Calculated properties

NaFeCrF6 [P1] by PBE → cell volume per atom 13.2 A^3/atom
Fe3Sn [Fm-3m] by PBE → E_f 0.09 eV per atom
Sm3MnFe2O9 [P1, no. 1] by r2SCAN → ρ_calc 7.31 g/cm³, E_hull (compound itself excluded from the hull) 27 meV/atom, Fermi-level density of states 0.15 per eV per atom
double perovskite Ca2TiSiO6 by r2SCAN+U → ρ_calc 4.10 g/cm³, E_hull (compound itself excluded from the hull) 87 meV/atom
BaSn2O2(OH)2 [P21/m, no. 11] by r2SCAN+rVV10 → E_f -1.76 eV per atom
NaCa2Ta3O10 [I-4m2] by HSE06 → computed direct gap Eg^dir 4.16 eV
K2Mg(SeO3)2 [R-3m, no. 166] by r2SCAN+rVV10 → elastic shear modulus 33 GPa, Young's modulus E 83 GPa
AcPdSb [F-43m, no. 216] by r2SCAN+rVV10 → bulk modulus K 78 GPa
rubidium tetrachloroplatinate(II) [P4/mmm, no. 123], compare: mixture by PBEsol → V_PBEsol 31.65 A^3/atom, formation energy calculated with the PBEsol functional -1.400 eV per atom
Tl7V2O2Br8 [Immm, no. 71] by r2SCAN+U+rVV10 → net magnetic moment μ 0.00 μB per atom
NiIBr [P63mc, no. 186] by G0W0@HSE06 → minimum spin-conserving direct band gap (HSE06+G0W0) 3.60 eV, CBM exchange splitting (G0W0, HSE06 starting point) 0.00 eV, G0W0 quasiparticle band gap with an HSE06 starting point 3.33 eV, splitting between majority- and minority-spin valence band edges in HSE06-based G0W0 0.00 eV
Tl2Ag3ScSe4 [P42/nnm, no. 134] by r2SCAN+rVV10 → ρ_calc 7.20 g/cm³, E_coh 3.58 eV per atom
CrGe2O6 [Cmmm, no. 65] by r2SCAN+U → cell volume per atom 9.4 A^3/atom
SmPd2In [Fm-3m] by PBE → cell volume per atom 20.4 A^3/atom
Li8CoO6 [P63cm, no. 185] by r2SCAN → net magnetic moment μ 0.33 μB per atom
Na2ZnAc2S5 [P3m1, no. 156] by r2SCAN+rVV10 → E_f -1.79 eV per atom
LaCo2Zn3 [P6/mmm, no. 191] by PBE → net magnetic moment μ 0.00 μB per atom
CsAu4Sb2 [Pbam] by r2SCAN+rVV10 → ρ_calc 10.24 g/cm³, E_hull (compound itself excluded from the hull) 48 meV/atom, E_coh 3.29 eV per atom, Fermi-level density of states 0.32 per eV per atom
iron tetraphosphide [C2221, no. 20] by PBE → elastic shear modulus 119 GPa, Young's modulus E 278 GPa
SrAuGe [Imm2, no. 44] by PBE → net magnetic moment μ 0.00 μB per atom
CaMnAs [P4/nmm, no. 129] by r2SCAN → ρ_calc 4.51 g/cm³, E_coh 3.55 eV per atom, Fermi-level density of states 0.26 per eV per atom
plutonium(IV) fluoride [P-421c, no. 114] by HSE06 → computed band-gap energy 3.67 eV
NbRh [P4/mmm, no. 123] by r2SCAN → cell volume per atom 15.6 A^3/atom [lab value: volume 15.38 Å³/atom (diffraction)]
Si(OH)4 [I41/a, no. 88] by DD-r2SCANH → offset of the lowest direct gap above the band gap computed with DD-r²SCANH 0.42 eV
BaMg2Rh2 [I4/mmm, no. 139] by r2SCAN → ρ_calc 5.92 g/cm³, E_coh 3.56 eV per atom, Fermi-level density of states 0.31 per eV per atom
MgFeCo [Imma, no. 74] by PBE → cell volume per atom 13.6 A^3/atom
K2MnO4 [C2/m] by r2SCANh → r2SCANh band gap 1.33 eV, minimum direct gap minus fundamental gap from r2SCANh 0.02 eV
Ca2MnO2(OH)3 [P-1] by HSE06 → net magnetic moment μ 0.00 μB per atom
Li3Ni2FeO6 [C2/m, no. 12] by r2SCAN (remark: the magnetic order is undecided) → maximum local magnetic moment 3.83 μ_B, μ_0M_s 0.00 T, abs((N_↑ − N_↓)/(N_↑ + N_↓)) at EF 0.0 %, min(E_non-FM) − EFM -1 meV per magnetic atom
K3ReO2(CN)4 [P-1, no. 2] by HSE06 → computed band-gap energy 3.93 eV
LuRuSi [Pnma] by PBE → net magnetic moment μ 0.00 μB per atom
FeBe3 [Pm-3m, no. 221], j: 0.41, double counting: fixed, kelvin: 600 by PBEsol+DMFT at 600 K with J = 0.41 eV and a fixed double counting → smaller of the magnetic-ion shares of the valence and conduction band edge states in DMFT, taken as 0 when no gap exists or a wide band sets it 0.0 %